Calculated properties

According to PBEsol, pyrite-type ZnO$_{2}$ (-4.5% biaxial strain parallel to (001)) has a static relative permittivity of 11.5.

At the HSE06 level, SrCu$_{2}$Te$_{2}$ in P$\bar{3}$m1 shows a formation energy of -0.87 eV per atom.

According to r2SCAN, AgNb$_{3}$O$_{8}$ in C2/c (remark: without LO-TO splitting) has a highest Γ-point phonon frequency of 887 cm-1.

According to HISS, Ti4C in Pm-3m has a theoretical electronic band gap of 0.00 eV.

According to AM05, NaAlPH in P6$_{3}$mc (at p = 5 GPa) has a mean high-frequency relative permittivity of 6.091, a static refractive index n(0) averaged over directions of 2.468 and a birefringence Δn (n$_{e}$ − n$_{o}$) of -0.387.

According to r2SCAN, Cu$_{2}$InGaTe$_{4}$ in I$\bar{4}$2m (+1% biaxial strain parallel to (001)) has a mean atomic volume of 29.0 Å^3/atom.

According to HSE06, KSr$_{2}$AsO in P4/mmm has a mean atomic volume of 25.2 Å^3/atom.

According to r2SCAN, Ga$_{4}$AlNAs$_{4}$ in R3m has a DOS within ~0.2 eV of E$_{F}$ of 0.052 states/eV per atom.

According to HSE06, MgPb$_{3}$Sn$_{2}$Te$_{6}$ in C2/m (remark: doubtful) has an electron effective mass m* of 0.20 mₑ.

According to PBEsol, Cs2TeS2 in Cmc21 has a compression modulus of 16 GPa.

According to HSE06, Mg$_{2}$SnTe$_{2}$Se$_{2}$ in P2 (at p = 6 GPa) has a mean atomic volume of 27.2 Å^3/atom.

At the r²SCAN+rVV10 level, Zr$_{2}$HfNbSe$_{8}$ in C2/m shows a mean atomic volume of 24.5 Å^3/atom.

At the r2SCAN level, 1T-PdTe$_{2}$ (uniaxial [11$\bar{2}$0] strain of +2%, laterally clamped) (remark: without LO-TO splitting) shows a highest Γ-point phonon frequency of 174 cm-1.

According to PBEsol, GePbN2O in Cm, #8 (remark: without LO-TO splitting) has a highest Γ-point phonon frequency of 739 cm-1.

At the LDA level, TiNiGe in P4/nmm shows a DOS within ~0.2 eV of E$_{F}$ of 0.507 states/eV per atom.

At the HSE06+D3(BJ) level, AuO2F6 in P-1 (at 4 GPa) shows a highest spin moment of any atom of 0.313 Bohr magnetons.

As measured, unstrained In2O3 (cubic bixbyite, Ia-3) has a highest zone-centre phonon of 628 cm⁻¹ (powder, 300 K, Raman scattering). According to PBEsol, In$_{2}$O$_{3}$ in Pbcn (uniaxial [010] strain of +0.75%) (remark: without LO-TO splitting) has a highest Γ-point phonon frequency of 596 cm-1.

At the PBEsol level, HfTi$_{2}$InB in P4/mmm shows a compression modulus of 134 GPa.

At the HSE06+D3(BJ) level, InSbS$_{3}$ in C2/m (+0.5% biaxial strain parallel to (100)) shows a theoretical electronic band gap of 1.65 eV.

According to MS-B86bl, TaTi$_{2}$Mo$_{3}$ in P4/mmm has a DOS within ~0.2 eV of E$_{F}$ of 1.517 states/eV per atom.

At the WC level, gamma TiAl shows a DOS within ~0.2 eV of E$_{F}$ of 0.912 states/eV per atom and an average Fermi velocity of 3.642 10⁵ m/s.

According to PBEsol, CaPd$_{3}$B in P4mm (+4.5% [001]/[110] shear strain) has a lowest ω$_{opt}$(Γ) (< 0 if imaginary) of 114.1 cm-1.

According to PET-OMat-S (machine-learned potential), Cu$_{2}$InBS$_{4}$ in I$\bar{4}$ has a formation energy of -0.40 eV per atom.

According to PBEsol, InGa$_{2}$PBi$_{2}$ in I$\bar{4}$m2 has a formation energy of 0.03 eV per atom.

At the r²SCAN+D3(BJ) level, Hf$_{2}$PdSi$_{2}$ in Immm (at p = 3 GPa) shows a mean atomic volume of 16.0 Å^3/atom.

At the HSE06 level, RhCuTe4 in P2/m (-1.6% uniaxial strain along [100]) shows a mean atomic volume of 25.2 Å^3/atom.

According to AM05, CaNiF6 in R-3 (+4.5% uniaxial strain along [1-100]) has a mean atomic volume of 13.9 Å^3/atom.

According to HSE06, SrPdAs in P63/mmc has a formation energy of -1.10 eV per atom.

According to PBEsol, Mn5Co in P-62m has a lowest ω$_{opt}$(Γ) (< 0 if imaginary) of 186.4 cm-1.

At the SevenNet-0 (machine-learned potential) level, SrIr$_{2}$O$_{6}$ in P$\bar{3}$1m (+1.8% [11$\bar{2}$0]/[1$\bar{1}$00] shear strain) (remark: without LO-TO splitting) shows a highest Γ-point phonon frequency of 557 cm-1.

According to HSE06, In2AlGaPAs3 in Pmm2, #25 has a mean separation ⟨d⟩ between indium and its 4 closest neighbors of 2.598 angstrom.

At the r2SCAN level, AlIr$_{2}$Sn$_{2}$ in P$\bar{3}$m1 shows a formation energy of -0.42 eV per atom.